Calculated properties

## monoclinic H2CdO2, under biaxial strain of +3% in the (001) plane
BEEF-vdW results
cell volume per atom: 11.1 Å³/atom
expt.: unstrained H2CdO2 (Cm): volume = 9.85 Å³/atom (diffraction)

## BeTe in P42/mnm, at 2 GPa
RS-DDH results
calculated Eg: 2.67 eV
expt.: BeTe (zinc blende, F-43m) at ambient pressure: band gap = 2.8 eV (300 K, indirect, optical reflection)

## Y3CoZn2 in P4/mmm
DFT (r2SCAN) results
net spin moment: 0.09 μB/atom

## InNbCu4 in F-43m, #216
DFT (r2SCAN) results
ΔEf: 0.07 eV atom⁻¹

## K2HOCl in P21/m, +2% uniaxial strain along [001], other dimensions held
hybrid DFT (HSE06) results
calculated Eg: 5.44 eV

## Na2Ag2Br3I in P4/mmm
vdW-DF-cx results
remark: doubtful: the cell and its end members may not have kept one structure
ΔH_mix relative to Na4Br3I (Pm-3m) and Ag4Br3I (Pm-3m): 26.29 meV per atom

## Pb3Hg5S6Se2 in P3m1, #156
PBEsol+D3(BJ) results
remark: doubtful: it includes the strain energy of another functional's geometry
ΔEf: -0.24 eV atom⁻¹

## Ta2O5 in Cmmm, #65, shear strain of +4.5% between the [001] and [100] directions
rMGGAC results
calculated minimum direct energy gap: 3.337 eV
expt.: unstrained Ta2O5 (Amm2): band gap = 4.0 eV (powder, diffuse reflectance)

## rock-salt SnTe in Fm-3m, +2% biaxial strain in the (111) plane, other dimensions held
DFT-PBEsol results
remark: doubtful: the k-mesh, or the interpolation on it, may be too coarse; without LO-TO splitting
top zone-centre optical mode: 13 cm-1
expt.: unstrained SnTe (rock salt, Fm-3m): zone-centre TO phonon = 3.2 meV (4 K)

## Rh5PtAu2Zn4 in I4/mmm
DFT-PBEsol results
D(E) averaged from about 0.4 eV below to about 0.4 eV above EF: 0.962 states/eV per atom
polycrystalline shear modulus in the Voigt-Reuss-Hill approximation: 63.01 GPa
polycrystalline Young's modulus (Hill): 171.6 GPa
frequency of the highest optical mode at Γ in the computed cell: 248.8 cm-1
ΔH_mix relative to Pt3AuZn2 (P4/mmm) and Rh3AuZn2 (P4/mmm): -4.628 meV per atom
ν_VRH: 0.362

## BeInAlSe3S in P1, #1
DFT-PBEsol results
average electronic part of the relative permittivity: 6.777
directionally averaged long-wavelength refractive index: 2.603

## InGa3P3As in R3m, #160, under biaxial strain of -1% in the (0001) plane
hybrid DFT (HSE06) results
cell volume per atom: 22.0 Å³/atom

## InScO3 in Imma, #74
mBJ results
hole effective mass (harmonic mean over directions): 1.545 mₑ

## Zr3RuCd2 in P4/mmm, #123, with the lattice vectors of Ti3RuCd2
DFT-PBEsol results
remark: without LO-TO splitting
top zone-centre optical mode: 264 cm-1

## MnIn in P6/mmm, #191, under uniaxial strain of -2% in the [11-20] direction
DFT-PBEsol results
remark: without LO-TO splitting
top zone-centre optical mode: 264 cm-1

## Sr4SeTeS2 in Cmmm, #65
HISS+SOC results
cell volume per atom: 30.7 Å³/atom

## MgZnHfTiN4 in P2/m, #10
DD-RSH-CAM results
calculated Eg: 2.06 eV

## Na2RbPS4 in I-42m, #121
r2SCAN+SOC results
ΔEf: -1.12 eV atom⁻¹

## YInS3 in Pnma, #62
hybrid DFT (HSE06) results
calculated Eg: 2.62 eV

## Zr2CN in Pmma, #51
SevenNet-0 (machine-learned potential) results
cell volume per atom: 12.7 Å³/atom

## Mg2SiO4 in Fddd, #70
DFT (r2SCAN) results
cell volume per atom: 10.4 Å³/atom
expt.: Mg2SiO4 (Pnma): volume = 10.34 Å³/atom (diffraction)

## RhSbSe in P2_13, #198, 10 GPa
DFT (r2SCAN) results
lowest zone-center optical phonon frequency (negative if imaginary): 108.7 cm-1

## LiMgPdSn-type VFeCoSi
BEEF-vdW results
cell volume per atom: 11.3 Å³/atom

## zinc blende BP in F-43m, #216, under uniaxial strain of -1% in the [110] direction
BLYP results
cell volume per atom: 12.0 Å³/atom
expt.: unstrained BP (F-43m): volume = 11.77 Å³/atom (diffraction)

## Rb2SnCl2I4 in C2/m, #12
hybrid DFT (HSE06) results
calculated minimum direct energy gap: 1.731 eV

## Cd3ZnS3Te in P3m1, #156, under biaxial strain of -1.5% in the (0001) plane
DFT (r2SCAN) results
remark: without LO-TO splitting
top zone-centre optical mode: 323 cm-1

## VIrCo in P6_3/mmc, #194, under biaxial strain of +1.5% in the (0001) plane
hybrid DFT (HSE06) results
D(E) averaged from about 0.2 eV below to about 0.2 eV above EF: 0.438 states/eV per atom
strain energy per atom: 10.86 meV per atom
mean in-plane stress σ∥ (positive = tensile): 9.679 GPa

## SrFe2S4 in I4/m, #87, with the lattice vectors of BaFe2S4
LDA+U results
max. atomic spin moment ms: 3.709 μ_B

## Pb3S2Te in P-3m1, #164
TM results
remark: doubtful: it includes the strain energy of another functional's geometry
ΔEf: -0.51 eV atom⁻¹

## PdPt5Ag2 in Immm, #71, ε = +1.6% along [001], all other strain components zero
PET-OMat-S (machine-learned potential) results
remark: without LO-TO splitting
top zone-centre optical mode: 201 cm-1

## RbAlSbH in P3m1, #156
DFT-PBEsol results
cell volume per atom: 26.1 Å³/atom

## Heusler TiCo2Al in Fm-3m, +3.6% biaxial strain in the (001) plane
DFT (r2SCAN) results
D(E) averaged from about 0.2 eV below to about 0.2 eV above EF: 0.339 states/eV per atom
mean carrier speed at the Fermi energy: 3.810 10⁵ m/s
spin polarization around the Fermi energy: 96.42 %
max. atomic spin moment ms: 0.852 μ_B
strain energy per atom: 31.19 meV per atom
mean in-plane stress σ∥ (positive = tensile): 10.77 GPa
expt.: unstrained TiCo2Al (Fm-3m): ordered moment = 0.35 μB (for Co)